DFT results

With HSEsol, we obtain for ScGa2Al3N6 in P3m1, no. 156 a calculated smallest direct gap of 3.824 eV.
With WC, we obtain for a 2D sheet of zinc chloride (ZnCl2) a calculated smallest direct gap of 4.607 eV.
Calculations on Ge3Si3N8 in Imm2, no. 44 (under biaxial strain of +2% in the (001) plane, other dimensions fixed) with HSE06@PBE yield a calculated smallest direct gap of 3.100 eV.
Calculations on WMoO4 in Cm, no. 8 with DFT (PBEsol) yield a calculated smallest direct gap of 1.355 eV.
Calculations on Li3AgCl3Br in I4mm, no. 107 (uniaxial strain ε = -1% along [110]) with HSE06@PBE yield a calculated smallest direct gap of 4.785 eV.
With HSE06@PBE, we obtain for lithium tantalate (LiTaO3) in P4/mbm, no. 127 a calculated smallest direct gap of 4.531 eV. Measurements on LiTaO3 (R3c) find a smallest direct gap of 4.9 eV (298 K).
With HSE06@PBE, we obtain for InGa3O6 in R3, no. 146 a calculated smallest direct gap of 3.884 eV. In the lab, In0.5Ga1.5O3 (alloy, monoclinic beta-Ga2O3 type (dominant), C2/m) shows a band gap of 4.55 eV (film).
With PBE0@PBE, we obtain for MoTe4Br in P-1, no. 2 a calculated smallest direct gap of 1.853 eV.
With r2SCAN meta-GGA, we obtain for LaPb2TaO6 in R-3, no. 148 a calculated smallest direct gap of 3.231 eV.
Calculations on Cd2SSe in P-4m2, no. 115 ((001) biaxial strain, ε = +3%) with PBE0@PBE yield a calculated smallest direct gap of 2.211 eV.
With optB86b-vdW, we obtain for a sheet of SnGeBi4Te8 (+2% uniaxial strain in its plane, at right angles to a shortest lattice vector) a calculated smallest direct gap of 0.424 eV.
With r2SCAN+SOC, we obtain for IGZO (InGaZnO4) in R3m, no. 160 ((0001) biaxial strain, ε = +1.6%) a calculated smallest direct gap of 1.546 eV. In the lab, unstrained InGaZnO4 (R-3m) shows a band gap of 3.27 eV (powder, optical gap).
With GW (G₀W₀@PBE), we obtain for CsAgF2 in P4/mmm a calculated smallest direct gap of 3.812 eV.
With DFT-LDA, we obtain for Zr2S3Se in P3m1, no. 156 a calculated smallest direct gap of 0.957 eV.
With GW (G₀W₀@PBE), we obtain for YInGa2O6 in R3, no. 146 a calculated smallest direct gap of 4.149 eV.
With r2SCAN meta-GGA, we obtain for Cd3SSeTe in P3m1 (-1.5% biaxial strain in the (0001) plane) a calculated smallest direct gap of 0.363 eV.
With DFT (PBE), we obtain for beta-gallium selenide a calculated smallest direct gap of 0.815 eV. When GaSe (P63/mmc) is measured, the smallest direct gap is 1.97 eV (powder, diffuse reflectance).
With HSE06@PBE, we obtain for Ba2LaTaO6 in R-3, no. 148 ((0001) biaxial strain, ε = +2%) a calculated smallest direct gap of 5.261 eV.
With DFT (PBE), we obtain for a 2D sheet of Tl2Ga2S3Te a calculated smallest direct gap of 0.366 eV.
Calculations on alumina (Al2O3) in R3m, no. 160 (uniaxial strain ε = -2.4% along [0001]) with GLLB-SC yield a calculated smallest direct gap of 7.359 eV. Experiment gives unstrained Al2O3 (α (sapphire), R-3c) a band gap of 8.8 eV.
With revPBE, we obtain for Ga2S2Te in I4_1md, no. 109 a calculated smallest direct gap of 2.137 eV.
With DFT (PBEsol), we obtain for HfGe2SiO8 in Cmmm, no. 65 (under uniaxial strain of +3.6% in the [010] direction, other dimensions fixed) a calculated smallest direct gap of 2.151 eV.
With HSE06 hybrid DFT, we obtain for ilmenite zinc metastannate a calculated smallest direct gap of 3.364 eV. Experimentally, ZnSnO3 (R-3) has an optical gap of 3.7 eV (at an unstated temperature, by optical absorption).
Calculations on LaYSc2O6 in R32, no. 155 with DFT-LDA yield a calculated smallest direct gap of 3.811 eV.